First-principles data

formula	space group	method	remark	result	experiment
Ag4SiGeTe6	Cm	MACE-MPA-0 (machine-learned potential)	-	formation energy -0.1 eV/atom	-
WRu3N4	Cmm2	PET-OMat-S (machine-learned potential)	without LO-TO splitting	highest zone-center phonon frequency 658 cm-1	-
ordered Ti2In0.5Ga0.5	C2/m	MACE-MPA-0 (machine-learned potential)	-	volume 17 Å³/atom	-
SnGe3Si2N8	R-3m	PET-OMat-S (machine-learned potential)	-	bulk modulus 223 GPa	-
ordered HgSe0.6Te0.4	R3m	Stillinger-Weber (force field)	-	lowest optical phonon at the zone centre (negative if imaginary) 23.12 cm⁻¹	-
GeSb2Se2Te2	R-3m	DFT (LDA)	-	formation energy -0.1 eV/atom	-
ScTaN2O	Ima2	DFT-PBEsol	-	calculated smallest direct gap 1.151 eV	-
BaPbO3	C2/m	r2SCAN+rVV10	-	volume 17 Å³/atom	volume 15.47 Å³/atom (diffraction)